Simulation summary

Compound  Space group  Case  Functional  Result  measured
Pb3Sn2SeTe4  I4mm  (100) surface, 6.7 Å film  DFT (r2SCAN)  E_vac − E_VBM 4.3 eV  -
Ca₂N (calcium subnitride)  R-3m  -  PET-MAD-S 1.6 (machine-learned potential)  ΔHf -0.9 eV per atom  -
HgZnS2O8  Pm  -  DFT-PBEsol  ΔHf -1.3 eV per atom  -
MnP-type tungsten monophosphide  Pnma  -  DFT-PBE  length of lattice vector a 5.755 Å; unit-cell edge length b 3.270 Å; c-axis lattice parameter 6.251 Å  a = 5.722, b = 3.243, c = 6.211 Å (MnP-type orthorhombic, 300 K, Pnma setting, powder X-ray diffraction, on the paper's own axes)
W₂Mo₅(100)  C2/m  4.7 Å thick layer  DFT (LDA)  vacuum work function 3.9 eV  -
WN (tungsten mononitride)  P6₃/mmc  (10-10) facet, 4.9 Å thick layer  DFT-PBE  density of states within about 0.4 eV of the Fermi energy 0.460 states/eV per atom  -
ordered Ge₀.₃₇₅Si₀.₆₂₅  Amm2  neutral missing silicon atom (V_Si) (site 3 of 4), Ge-rich limit, 32-atom supercell under +1% (100) biaxial strain ({110} of the parent cubic lattice)  PET-OMAD-S (machine-learned potential)  formation enthalpy 2.8 eV  -
ordered Sn₀.₅Ge₀.₅O₂(001)  P2/c  5.1 Å thick layer  PBE+D3(BJ)  conduction band minimum below the vacuum level 5.9 eV  -
TiSiC₂  P3m1  -  MACE-MPA-0+D3(BJ) (machine-learned potential)  bulk elastic modulus 193 GPa  -
Ga₂Al₃Sb₄As(11-20)  R3m  6.5 Å thick layer  DFT-PBE  conduction band minimum below the vacuum level 4.7 eV  -
MoO₃ (molybdic anhydride)  P4/nmm  -  DFT-PBE  density ρ 4.053 g/cm3; mean nearest-neighbour distance 1.806 Å; length of lattice vector a 5.286 Å; average distance from Mo to its 5 nearest neighbors 1.865 Å  MoO3 (molybdite, Pnma): density 4.72 g/cm³ (calculated from X-ray cell)
KF  Fm-3m  (001) surface, 10.8 Å film  HSE06@PBE  computed lowest direct bandgap 7.102 eV  bulk KF (Fm-3m): band gap 10.8 eV
NaBaCeAsO₆  F-43m  neutral missing sodium atom (V_Na), 40-site supercell, all Δμ = 0 relative to the elemental phases  DFT-PBEsol  formation enthalpy 3.8 eV  -
HfZrGe₂O₈  P2  -  DFT-PBEsol  average distance from Ge to its 6 nearest neighbors 1.928 Å  -
ScGaAlInO₆  R3  -  SevenNet-0 (machine-learned potential)  bulk elastic modulus 132 GPa  -
LaAuAl₃  I4mm  -  DFT-PBE  density of states within about 0.4 eV of the Fermi energy 0.294 states/eV per atom  -
orthorhombic platinum monosilicide(001)  -  9.0 Å thick layer  DFT-PBE  γ_surf 1.4 J m⁻²  -
NiTeSe  P3m1  neutral hydrogen interstitial (Hᵢ), 27-atom host supercell  optB88-vdW  density of states within about 0.4 eV of the Fermi energy 0.466 states/eV per atom  -
MoVTe₄  Pmma  two-dimensional (2D) nanosheet, 1-layer  rev-vdW-DF2  density of states within about 0.2 eV of the Fermi energy 0.680 states/eV per atom  -
ordered In₀.₄Al₀.₆P(100)  Imm2  4.0 Å thick layer  DFT-PBE  computed electronic band gap 2.1 eV  -
NaLiAg₂Cl₄  Pmm2  -  DFT-PBEsol  hole effective mass (harmonic mean over directions) 1.212 m0; Voigt–Reuss–Hill shear modulus 12.26 GPa; isotropic Young's modulus in the Voigt–Reuss–Hill (VRH) scheme 33.34 GPa; ω_max(Γ) of the simulation cell 231.1 1/cm; mixing energy relative to NaAgCl₂ and LiAgCl₂ in the Pmmn structure 9.697 meV/atom; Poisson's ratio from the Hill-averaged bulk and shear moduli 0.360  -
W₂CrMoO₁₂  Imm2  -  DFT (r2SCAN)  average distance from Cr to its 5 nearest neighbors 1.780 Å  -
Hg3O2Cl2  P21/c  -  DFT-PBE  atomic volume 21 Å3/atom  volume 19.73 Å³/atom (diffraction)
hcp Ag  P63/mmc  -  DFT (r2SCAN)  length of lattice vector a 2.904 Å; c-axis lattice parameter 4.755 Å; density ρ 10.31 g/cm3; mean nearest-neighbour distance 2.904 Å; smallest interatomic separation 2.904 Å  a = 2.93, c = 4.79 Å (diffraction); Ag (Fm-3m): density 10.5 g/cm³ (bulk)